Computed values

PBEsol predicts that cubic Ca2Sn [Fm-3m] (+2% uniaxial strain along [001]) has a volume per atom of 35.1 Å³ per atom. LC-ωPBE predicts that Cd2Hg2ZnSe5 [Cm] (-1.5% isotropic strain within the (001) plane) has a volume per atom of 26.2 Å³ per atom. PBEsol predicts that Ba6HfO8 [Fm-3m] has a volume per atom of 20.2 Å³ per atom. PET-OMat-S (machine-learned potential) predicts that ZrTiZn4 [F-43m] (+2.25% isotropic strain within the (001) plane) has a volume per atom of 16.5 Å³ per atom. HSE06 predicts that MoRh3Al2 [P4/mmm] has a volume per atom of 13.4 Å³ per atom. r2SCAN predicts that W3TiN4 [Pm] has a volume per atom of 11.5 Å³ per atom. PBEsol predicts that HfZrCN [Pmma] has a volume per atom of 12.0 Å³ per atom. PET-OMat-S (machine-learned potential) gives MgCu2SiS4 [I-42m] (+1.5% isotropic strain within the (001) plane) a volume per atom of 19.1 Å³ per atom. When unstrained MgCu2SiS4 (Pmn21) is measured, the volume is 18.83 Å³/atom (293 K, diffraction). PBEsol predicts that CsSrBiBr6 [P312] (-0.8% isotropic strain within the (11-20) plane) has a volume per atom of 43.4 Å³ per atom. LAK gives CsNaHgSe2 [I-4m2] a volume per atom of 32.0 Å³ per atom. r2SCAN+D3(BJ)-ATM predicts that Sn3Ge2 [R3m] has a volume per atom of 29.8 Å³ per atom. r2SCAN predicts that CrCuTe4 [P2/m] (+3% biaxial strain in the (100) plane) has a volume per atom of 28.2 Å³ per atom. r2SCAN+SOC predicts that TaTiMo10 [P-1] has a volume per atom of 15.8 Å³ per atom. PET-OMat-S (machine-learned potential) gives MnFeGa2 [Fm-3m] a volume per atom of 12.8 Å³ per atom. r2SCAN gives Ti3Pd3GeSi2 [P-62m] a volume per atom of 15.1 Å³ per atom. PBEsol predicts that stannite BeCu2SnSe4 [I-42m] has a volume per atom of 21.1 Å³ per atom. r2SCAN predicts that Na2MgCl4 [Cmmm] has a volume per atom of 24.0 Å³ per atom. r2SCAN gives CaAg2Sn2 [Fmmm] a volume per atom of 24.5 Å³ per atom. PET-OMAD-S (machine-learned potential) predicts that Cs2Y2MgZnSe6 [Amm2] has a volume per atom of 29.8 Å³ per atom. r2SCAN gives AlIn3Si2S2 [C2] a volume per atom of 25.7 Å³ per atom. r2SCAN gives Au3O2 [R-3m] a volume per atom of 16.5 Å³ per atom. PET-OMat-S (machine-learned potential) gives CsAcSeTe [R3m] (-2.4% uniaxial strain along [0001]) a volume per atom of 42.5 Å³ per atom. HSE06 gives NbTaWMo [Cmm2] a volume per atom of 16.6 Å³ per atom. r2SCAN predicts that AgMgSn [I4mm] has a volume per atom of 21.2 Å³ per atom.